First-principles data

At the GGA-PBE level, TaRu (P4/mmm) shows a net moment of 0.00 μB per atom. According to r²SCAN+U, AlFe2O4 spinel (Fd-3m, no. 227) has a density of 4.72 g/cm³ and an energy above competing phases of 62 meV/atom. At the GGA-PBE level, VLi3S4 (I-42m, no. 121) shows a density of 1.99 g/cm³, an energy above competing phases of 41 meV/atom and a cohesive energy of 3.90 eV/atom. At the HSE level, SrCaSn (Pnma) shows a calculated band gap of 0.66 eV. At the r²SCAN level, Mg4Li2GeAs2 (P3m1, no. 156) shows a volume of 20.3 Å³ per atom. At the r²SCAN level, InCl3 (R-3c, no. 167) (NSP calculation) shows an energy of formation of -1.32 eV per atom. When InCl3 (C2/m) is measured, the formation enthalpy is -128.5 kcal/mol (298 K). At the r²SCAN level, PtThP (I4_1md, no. 109) shows a net moment of 0.00 μB per atom. At the GGA-PBE level, ZnS2O7 (C2, no. 5) shows a volume of 13.9 Å³ per atom. According to spin-polarised G₀W₀@HSE06, LiNiFe2O4 (P1) (start: HSE06) has a margin from the conduction edge up to the lowest empty d level by G0W0 from HSE06 of 0.00 eV. According to r²SCAN, NbK2Cl6 (P4/mnc, no. 128) has an energy of formation of -1.91 eV per atom. In the lab, NbK2Cl6 (Fm-3m) shows a formation enthalpy of -1594 kJ/mol. According to r²SCAN+U, MnTiF6 (R-3) has an energy of formation of -3.41 eV per atom. At the r²SCAN+U+rVV10 fit to orders level, InFeZnO4 (P3m1, no. 156) (transition: Néel) shows a Curie-Weiss temperature by the fit to orders of -1238 K. According to r²SCAN+U, ordered K0.5Na0.5CoO2 (I-4, no. 82) has a magnetisation of 0.00 T. According to GW (G₀W₀@r²SCAN), NbBO4 (I41/amd) has a calculated band gap of 4.35 eV. According to r²SCAN, YZn2 (P6/mmm) has a net moment of 0.00 μB per atom. According to HSE, AlMgLa3S7 (P6_3, no. 173) (NSP calculation) has a calculated band gap of 3.36 eV. At the GGA-PBE level, Ga3Ni2CoNd3 (P-62m, no. 189) (remark: 4f levels left out) shows a calculated band gap of 0.00 eV. According to r²SCAN, Rh2LaB (P4/nmm, no. 129) (NSP calculation) has an energy of formation of -0.66 eV per atom. According to DD-RSH-CAM with spin-orbit coupling, rock-salt MgSe has a calculated band gap of 2.96 eV. Experiment gives MgSe (zinc blende, F-43m) a band gap of 4.05 eV (300 K). According to r²SCAN, Yb2SnF6 (R-3m) has a density of 6.21 g/cm³, an energy above competing phases of 90 meV/atom, a cohesive energy of 4.97 eV/atom and a states at Fermi level of 1.14 per eV per atom. At the r²SCAN level, CrRbCsO4 (C2/m, no. 12) shows a mass that the first step gives off as O2 of 2.1 %. At the HSEsol level, LuCsPoTe (I2_12_12_1, no. 24) shows a calculated band gap of 2.72 eV. According to r²SCAN, Lu3Ga4Al5 (P4/mmm) has a shear modulus of 63 GPa and a Young's modulus of 150 GPa. At the HSE level, TlO (R-3m, no. 166) shows a calculated band gap of 0.50 eV. According to HSEsol, AuLi2As (C2/c, no. 15) has a calculated least direct gap of 0.63 eV, a density of 6.41 g/cm³ and an energy above competing phases of 18 meV/atom. According to GGA-PBEsol, PaN2 (Fddd, no. 70) has a volume of 13.1 Å³ per atom. According to r²SCAN, TiLi5N3 (Imm2, no. 44) has an energy of formation of -0.99 eV per atom. At the HSEsol level, SbI3Cl6 (Pmmn, no. 59) shows an energy of formation of -0.47 eV per atom. At the HSE level, monoclinic Pr2O3 (remark: 4f levels left out) shows a calculated band gap of 5.02 eV. Experimentally, Pr2O3 (P-3m1) has a band gap of 3.9 eV (single crystal, optical absorption edge). According to r²SCAN, Cr2KO2N (R-3m, no. 166) has an energy of formation of -1.67 eV per atom. According to optB86b-vdW, alpha-PdCl2 (Pnnm) has a volume of 22.8 Å³ per atom. Experimentally, PdCl2 (Pnnm) has a volume of 23.33 Å³/atom (diffraction). At the a Pourbaix diagram (r²SCAN+U, with tabulated energies of ions and oxides) level, α-FeF3 (pH: 7) shows a driving force to decompose in water at pH 7 and 1.23 V of 0.38 eV per atom, a share of its atoms other than O and H that dissolve or leave as gas at pH 7 and 1.23 V of 75 % and a volume of the solids with oxygen that it turns into at pH 7 and 1.23 V, over its own of 0.5.